Within DFT-LDA, VMoO5 (space group P4/n) is found to have a ΔEf of -2.4 eV/atom.
Experimentally, SrMoO4 (I41/a) has a formation enthalpy of -1549.3 kJ/mol (tetragonal, 298 K). Within vdW-DF2, scheelite-type SrMoO4 (space group I41/a) is found to have a ΔEf of -3.0 eV/atom.
Experimentally, LaB6 (Pm-3m) has a formation enthalpy of -400 kJ/mol (cubic hexaboride). Within vdW-DF2, LaB6 (space group Pm-3m) is found to have a ΔEf of -0.6 eV/atom.
As measured, Sr(N3)2 (Fddd) has a formation enthalpy of 8.8 kJ/mol (298 K). Within HSE06+D3, strontium azide (Sr(N₃)₂) (space group No. 70) is found to have a ΔEf of -0.2 eV/atom.
Within r²SCAN0, CuHg(SeO₃)₂ (space group No. 14) is found to have a ΔEf of -0.8 eV/atom.
Within vdW-DF2, LaPd₂As₂ (space group No. 139) is found to have a ΔEf of -0.7 eV/atom.
Nb3Ir (space group Pm-3n) was studied in optB86b-vdW, where its ΔEf equals -0.4 eV/atom.
Cs₂ZnGe₃S₈ (space group No. 14) was studied in revPBE+D3 (remark: it relaxed far from the starting structure), where its ΔEf equals -0.8 eV/atom.
spinel Tm₂CdS₄ was studied in revPBE, where its ΔEf equals -1.6 eV/atom.
Experiment gives CrOCl (Pmmn) a formation enthalpy of -139 kcal/mol. chromium(III) oxychloride (CrOCl) (space group No. 59) was studied in vdW-DF2, where its ΔEf equals -1.9 eV/atom.
Within vdW-DF2, Cs2AgBiCl6 double perovskite (space group Fm-3m) is found to have a ΔEf of -1.6 eV/atom.
Experimentally, CdO (Fm-3m) has a formation enthalpy of -258.2 kJ/mol (fcc, 298 K). Within PBE+D3, monteponite (cadmium oxide) is found to have a ΔEf of -1.1 eV/atom.
Within r²SCAN+D4, IrAs3 (space group Im-3) is found to have a ΔEf of -0.5 eV/atom.
ordered GaSn₀.₅Ge₀.₅S₃ (space group No. 43) was studied in r²SCAN+rVV10, corrected for spin-orbit coupling, where its ΔEf equals -0.6 eV/atom.
half-Heusler MnIrSn was studied in revPBE, where its ΔEf equals -0.1 eV/atom.
Experiment gives CuCrO2 (R-3m) a formation enthalpy of -670.8 kJ/mol (delafossite 3R, powder, 298 K, third-law analysis of literature emf data with measured heat capacity). CuCrO2 (space group R-3m) was studied in r²SCAN+rVV10, where its ΔEf equals -1.8 eV/atom.
Experimentally, GeO2 (P42/mnm) has a formation enthalpy of -580.1 kJ/mol (298.15 K). rutile germania was studied in revPBE+D3, where its ΔEf equals -1.6 eV/atom.
Experimentally, In2O3 (Ia-3) has a formation enthalpy of -930.9 kJ/mol (298 K). cubic indium(III) oxide was studied in HSEsol, where its ΔEf equals -1.7 eV/atom.
Experiment gives RbI (Fm-3m) a formation enthalpy of -79 kcal/mol (298 K). rock salt rubidium iodide was studied in rVV10, where its ΔEf equals -1.5 eV/atom.
In the lab, WCl6 (R-3) shows a formation enthalpy of -602.5 kJ/mol (298 K). α-tungsten hexachloride was studied in revTPSS (remark: it relaxed far from the starting structure), where its ΔEf equals -0.8 eV/atom.
Experiment gives KH (Fm-3m) a formation enthalpy of -57.7 kJ/mol (fcc). Within HSE06+D3, potassium hydride (KH) (space group No. 225) is found to have a ΔEf of -0.3 eV/atom.
Within rev-vdW-DF2, Li₃NiCoMnO₆ (space group No. 5) is found to have a ΔEf of -1.7 eV/atom.
Within HSEsol, BaTm2CuO5 (space group Pnma) is found to have a ΔEf of -3.0 eV/atom.
Within PBE0, zinc phosphorus trisulfide (Zn₂P₂S₆) (space group No. 12) is found to have a ΔEf of -0.5 eV/atom.
Within DFT-LDA, Y₂Fe₁₄B (space group No. 136) is found to have a ΔEf of 0.0 eV/atom.
Experiment gives Ti2Ag (I4/mmm) a formation enthalpy of -6.901 kJ/mol (powder, direct synthesis calorimetry). Within rVV10, Ti₂Ag (space group No. 139) is found to have a ΔEf of -0.1 eV/atom.
Experimentally, FeI2 (P-3m1) has a formation enthalpy of -113 kJ/mol (298 K). CdI2-type iron(II) iodide was studied in r²SCAN+D3 (remark: D3 may have made this false), where its ΔEf equals -0.3 eV/atom.
tetragonal spinel LiZnNbO4 (space group P4322) was studied in r²SCAN+D3, where its ΔEf equals -2.5 eV/atom.
Within GGA-PBE, Y-cesium tin iodide is found to have a ΔEf of -1.0 eV/atom.
Within GGA-PBE, cubic zirconium tungstate (space group No. 198) is found to have a ΔEf of -2.5 eV/atom.
In experiments on ZnWO4 (P2/c), the formation enthalpy is -293 kcal/mol (298 K). wolframite-type zinc tungstate was studied in RPBE (remark: it relaxed far from the starting structure), where its ΔEf equals -1.8 eV/atom.
In experiments on AgInTe2 (I-42d), the formation enthalpy is -115 kJ/mol (at 298 K, by electromotive force measurements). silver indium telluride (AgInTe₂) (space group No. 122) was studied in vdW-DF2, where its ΔEf equals -0.3 eV/atom.